## SiGe (Cm)
PET-MAD-S 1.6 (machine-learned potential) results
shear modulus (Hill average): 47.68 GPa
Young's modulus (Hill average): 118.7 GPa
Poisson's ratio (Hill average): 0.245
Vickers hardness (empirical estimate): 7.200 GPa
longitudinal speed of sound in a polycrystal: 6.012 km/s
transverse speed of sound in a polycrystal: 3.493 km/s

## Mg3CdTe4 (P-43m)
GGA-PBEsol results
shear modulus (Hill average): 12.18 GPa
Young's modulus (Hill average): 33.01 GPa
elastic constant C11: 47.62 GPa
elastic constant C12: 32.90 GPa
elastic constant C44: 17.08 GPa

## Hf7ZrN8 (P-6m2)
MACE-MPA-0 (machine-learned potential) results
shear modulus (Hill average): 148.5 GPa
Young's modulus (Hill average): 375.4 GPa
elastic constant C11: 475.1 GPa
elastic constant C12: 159.7 GPa
elastic constant C13: 147.3 GPa
elastic constant C33: 528.8 GPa

## cuprite Cu2O
rev-vdW-DF2 results
shear modulus (Hill average): 7.31 GPa
Young's modulus (Hill average): 21.49 GPa
elastic constant C11: 130.1 GPa
elastic constant C12: 113.3 GPa
elastic constant C44: 6.66 GPa
measured: shear modulus = 10.35 GPa (cuprite), Young's modulus = 30.1 GPa, C11 = 121 GPa, C12 = 105 GPa, C44 = 12.1 GPa (pulse-echo)